Computed values

## Tm₃Al₄ [#63]
r2SCAN meta-GGA results
density: 6.50 g/cm³
energy above competing phases: 79 meV/atom
states at Fermi level: 0.61 per eV per atom

## Ba₂ZnO₃(111̄) slab [#15]
r2SCAN meta-GGA results
surface energy: 0.7 J/m2

## Ba₅Y₈Mn₄O₂₁ [#87], gap: HSE06, wavelength: 589, thickness: 500
r²SCAN+U with independent particles and HSE06's gap, at 589 nm results
refractive index at 589 nm, if that lies below the direct gap: 2.04
birefringence at 589 nm, if that lies below the direct gap: 0.029

## DyCo2Ge2 [I4/mmm], (001) surface
r2SCAN meta-GGA results
surface energy: 1.4 J/m2

## NaSr₂Nb₂O₇(101) slab [#139]
r2SCAN meta-GGA results
surface energy: 1.0 J/m2

## Li₄Ni₃Sn₅O₁₆ [#1]
r²SCAN+U results
bulk modulus: 142 GPa

## Mg2OSe [P4/nmm]
r²SCAN+rVV10 results
formation energy: -2.2 eV/atom

## Zn₃TeS₂ [#36]
r2SCAN meta-GGA results
volume: 22 Å³/atom

## Cs₂UO₄ [#139]
r2SCAN meta-GGA results
bulk modulus: 47 GPa

## orthorhombic SiAs₂(010) slab
r²SCAN+D4 results
ionization energy: 5.3 eV

## NaCeS₂ [#166]
r2SCAN meta-GGA results
volume: 25 Å³/atom

## scheelite SrWO4 [I41/a]
r²SCAN+U results
remark: without LO-TO splitting
highest zone-center phonon frequency: 932 cm-1
experiment: highest zone-centre phonon = 921 cm⁻¹ (room-temperature Raman scattering)

## Rb16K7InRh8Cl48 [P-3m1]
r2SCAN meta-GGA results
density: 2.69 g/cm³
energy above competing phases: 35 meV/atom
cohesive energy: 3.27 eV/atom

## Nb₅S₈(101̄0) slab [#194]
r2SCAN meta-GGA results
work function: 4.0 eV

## Sr3Sn2O7 [I4/mmm]
r²SCAN (on a learned potential's structures, which DFT didn't relax again where its forces were small, with any size correction from that potential's own relaxations) results
remark: here with no correction for the supercell's size
migration barrier for interstitial Cu along the easiest path: 0.402 eV

## Nb₃Cu₂ [#139]
r2SCAN meta-GGA results
shear modulus: 59 GPa
Young's modulus: 158 GPa

## HfZr2SnO8 [P2]
r2SCAN meta-GGA results
calculated band gap: 4.2 eV

## CsDyHgTe3 [Cmcm]
HSE06+D3 results
density: 7.07 g/cm³
energy above competing phases: -25 meV/atom

## SrAu₃Zn₂ [#63]
r2SCAN meta-GGA results
shear modulus: 21 GPa
Young's modulus: 58 GPa

## TiV₂O₄(310) slab [#227]
r²SCAN+U+rVV10 results
ionization energy: 3.8 eV

## Na₂PdSe₂(001) slab [#36]
r²SCAN+rVV10 results
surface energy: 0.3 J/m2

## CaFeO2 [P-421m]
HSE06 hybrid DFT results
calculated least direct gap: 2.91 eV
density: 4.14 g/cm³
energy above competing phases: 4 meV/atom

## V3C [Cmcm]
r2SCAN meta-GGA results
elongation of the equilibrium shape: 1.01
flatness of the equilibrium shape: 1.213
share of the equilibrium shape on its main form of face: 15 %
mean surface energy of the equilibrium shape: 3.02 J/m²
formation energy of a 5 nm particle: -0.148 eV per atom
sphericity of the equilibrium shape: 0.96

## La5CuBi3 [P63/mcm]
r²SCAN+rVV10 results
formation energy: -0.9 eV/atom

## AlHF2 [C2/c]
r²SCAN+rVV10 results
net magnetic moment: 0.0 μB/atom

## TeSeO₄ [#46]
r2SCAN meta-GGA results
formation energy: -0.9 eV/atom

## Zr₄GeSi₇ [#2]
r2SCAN meta-GGA results
volume: 17 Å³/atom

## PdPtGe2 [P21/m]
r2SCAN meta-GGA results
formation energy: -0.5 eV/atom

## AuIn [Pnma], (210) surface
RPBE results
work function: 4.2 eV

## ZrTi2 [P6/mmm], (11-21) surface
r2SCAN meta-GGA results
work function: 3.4 eV

## Eu7Er8VTe16 [R-3m]
r²SCAN+rVV10 results
remark: 4f moments left out; the magnetic order is undecided
net magnetic moment: 0.3 μB/atom

## BiTeS [#12]
HSE06 with spin-orbit coupling results
narrowing of HSE06's band gap by spin-orbit coupling: 0.08 eV